When LaAlTa2S8 (C2) is calculated with DFT-r2SCAN, the volume is 23.0 Å³ per atom.
When In₄AsPSb₂ (Pm, No. 6) (-1% uniaxial strain along [100]) is calculated with DFT-PBE, the volume is 31.9 Å³ per atom.
When AuBr (P42/ncm) is measured, the volume is 28.02 Å³/atom (diffraction). We ran r²SCAN+D3(BJ) on gold monobromide (P4₂/ncm, No. 138) and found that its volume is 27.5 Å³ per atom.
When titanium orthosilicate (P6̄m2, No. 187) is calculated with PET-OMat-S (machine-learned potential), the volume is 20.9 Å³ per atom.
Experimentally, YCd (Pm-3m) has a volume of 25.72 Å³/atom (diffraction). We ran rSCAN on CsCl-type YCd and found that its volume is 26.0 Å³ per atom.
When Sn₂BaCaO₆ (P4/mmm, No. 123) is calculated with rigid-ion Morse (force field), the volume is 13.5 Å³ per atom.
As measured, Cu (Fm-3m) has a volume of 11.81 Å³/atom (diffraction). We ran DFT-PBEsol on dhcp copper and found that its volume is 11.3 Å³ per atom.
When BaSrTi2O6 (Fm-3m) (-0.8% uniaxial strain along [001]) is calculated with rigid-ion Morse (force field), the volume is 12.4 Å³ per atom.
We ran DFT-r2SCAN on TaZnPb₃P₄ (P4̄3m, No. 215) (at 8 GPa) and found that its volume is 24.6 Å³ per atom.
We ran PET-OMat-S (machine-learned potential) on Ti3Nb3SnSb (R3) and found that its volume is 18.4 Å³ per atom.
Experiment gives PbTaSe2 (P-6m2) at ambient pressure a volume of 23.96 Å³/atom (diffraction). When PbTaSe₂ (P6̄m2, No. 187) (at 4 GPa) is calculated with DFT-PBE, the volume is 23.6 Å³ per atom.
When AuNiMn₂Sb₂ (R3m, No. 160) (+0.5% biaxial strain in the (0001) plane) is calculated with DFT-PBE, the volume is 19.9 Å³ per atom.
In the lab, NiS (P63/mmc) shows a volume of 13.60 Å³/atom (diffraction). When NiAs-type nickel monosulfide is calculated with DFT-PBEsol, the volume is 12.8 Å³ per atom.
As measured, CdTe (F-43m) has a volume of 34.01 Å³/atom (diffraction). We ran DFT-PBEsol on NaCl-type cadmium telluride and found that its volume is 26.6 Å³ per atom.
When Cd₂STe (P4/mmm, No. 123) is calculated with DFT-r2SCAN, the volume is 24.5 Å³ per atom.
When CdIn2Te4 (I-4) is measured, the volume is 34.10 Å³/atom (diffraction). When cadmium indium telluride (P1, No. 1) is calculated with DFT-PBE, the volume is 37.2 Å³ per atom.
We ran DFT-PBEsol on MgScAlO4 (R3m) (+0.8% uniaxial strain along [11-20]) and found that its volume is 10.8 Å³ per atom.
We ran PET-OMat-S (machine-learned potential) on Cu₄MgO₅ (I4̄m2, No. 119) and found that its volume is 11.7 Å³ per atom.
When RbK₃SeTe₄ (Imm2, No. 44) is calculated with PET-OMat-S (machine-learned potential), the volume is 44.0 Å³ per atom.
When In2Ga2AlN5 (Imm2) (+2% biaxial strain in the (001) plane) is calculated with GFN1-xTB (tight binding), the volume is 14.5 Å³ per atom.
When Ti3InO6 (R3) is calculated with DFT-PBEsol, the volume is 11.0 Å³ per atom.
We ran PBE+U on NiFeIn₂O₆ (C2/c, No. 15) and found that its volume is 11.3 Å³ per atom.
We ran GFN1-xTB (tight binding) on Mo₂SSe₃ (P3m1, No. 156) (remark: doubtful: it relaxed to a cell whose proportions differ from the given one's by over 8%) and found that its volume is 19.6 Å³ per atom.
When Al₅Ag₃ (Amm2, No. 38) is calculated with PET-OMat-S (machine-learned potential), the volume is 16.9 Å³ per atom.
Measurements on TiC (Fm-3m) find a volume of 10.13 Å³/atom (diffraction). When rock salt titanium monocarbide is calculated with DFT-r2SCAN, the volume is 10.2 Å³ per atom.
Experiment gives Pd (Fm-3m) a volume of 14.75 Å³/atom (diffraction). When fcc palladium is calculated with optB88-vdW, the volume is 15.5 Å³ per atom.
We ran GFN1-xTB (tight binding) on AlGaP₂ (P3m1, No. 156) and found that its volume is 21.9 Å³ per atom.
When NbTiO₄ (I4̄m2, No. 119) (+4.5% uniaxial strain along [001]) is calculated with DFT-PBEsol, the volume is 12.4 Å³ per atom.
We ran DFT (LDA) on TlKTeCl₆ (P4₂/mmc, No. 131) (at 3 GPa) and found that its volume is 23.7 Å³ per atom.
We ran DFT-PBEsol on SnTiPb₂O₆ (P4/mmm, No. 123) and found that its volume is 12.8 Å³ per atom.
We ran DFT-PBE on TaNb (P4/mmm, No. 123) and found that its volume is 18.5 Å³ per atom.
Experiment gives Ag2Na (Fd-3m) a volume of 20.72 Å³/atom (diffraction). We ran DFT-r2SCAN on Ag₂Na (Fd3̄m, No. 227) and found that its volume is 20.7 Å³ per atom.